Calculated properties

| Crystal | Symmetry | Case | experiment | Theory | Remark | Result |
|---|---|---|---|---|---|---|
| TaSe2 | No. 64 | - | TaSe2 (P63/mmc): band gap 0 eV (a metal, no gap) | HSEsol+SOC | - | calculated E_gap 0.00 eV |
| Pt6Zn8Al(10-11) surface | No. 148 | 11.7 Å thin film | - | PBEsol | - | surface formation energy 1.41 J/m^2 |
| Zr5NbCN5 | No. 123 | - | - | BEEF-vdW | - | electronic density of states near the Fermi level (within about 0.4 eV) 0.303 states/eV per atom |
| In2PbF4 | No. 139 | nanosheet, layer count 1 | - | LDA | - | ionization energy 5.43 eV |
| Y4BiTe2S | No. 74 | - | - | r2SCAN | doubtful: the cell and its end members may not have kept one structure | energy of mixing ΔE_mix (reference states: Y4BiTe3 and Y4BiS3, both in space group Cmmm) 84.50 meV per atom |
| infinite-layer LaNiO2 | - | substitutional Ce on the La site (CeLa), site fraction 1/8 | - | r2SCAN | doubtful: it includes the strain energy of another functional's geometry | energy of substitution 0.28 eV |
| TiRhZn | No. 164 | substitutional Nb on the Ti site (NbTi), site fraction 1/12 | - | r2SCAN | - | electronic density of states near the Fermi level (within about 0.4 eV) 0.546 states/eV per atom |
| CaPd2Au4 | No. 139 | - | - | r2SCAN+SOC | - | ΔHf -0.46 eV per atom |